Within WC, KCdClBr$_2$ (P2$_1$/m, #11) is found to have an energy of formation of -1.46 eV per atom.
InScSeTe2 (R-3m) was studied in optB88-vdW (remark: doubtful: it includes the strain energy of another functional's geometry), where its energy of formation equals -0.84 eV per atom.
CsKSe (R-3m) was studied in AM05, where its energy of formation equals -1.05 eV per atom.
Ca$_3$PF$_3$ (P2$_1$/m, #11) was studied in DFT-PBEsol, where its energy of formation equals -2.82 eV per atom.
Within r2SCAN+rVV10, Zr$_2$RuGe (P2$_1$/m, #11) is found to have an energy of formation of -0.71 eV per atom.
Within SCAN, SrAg$_5$In (I$\bar{4}$m2, #119) (remark: doubtful: it includes the strain energy of another functional's geometry) is found to have an energy of formation of -0.21 eV per atom.
Within RPA@r2SCAN, L12 Pt3In (Pm-3m) is found to have an energy of formation of -0.45 eV per atom.
Pd$_6$AgAu$_3$Sn$_2$ (Cm, #8) was studied in MS-PBEl, where its energy of formation equals -0.35 eV per atom.
Ag2InGaTe4 (I-42m) was studied in WC, where its energy of formation equals -0.21 eV per atom.
Within vdW-DF3-opt1, HfZrTiN3 (P-6m2) (remark: doubtful: it includes the strain energy of another functional's geometry) is found to have an energy of formation of -1.93 eV per atom.
V$_2$Te (P4/nmm, #129) was studied in optB88-vdW, where its energy of formation equals -0.09 eV per atom.
SrHfO$_3$ (R$\bar{3}$c, #167) was studied in DFT-r2SCAN, where its energy of formation equals -3.75 eV per atom. In the lab, SrHfO3 (Pnma) shows a formation enthalpy of -1784 kJ/mol (298 K, Kubaschewski's thermochemical tables).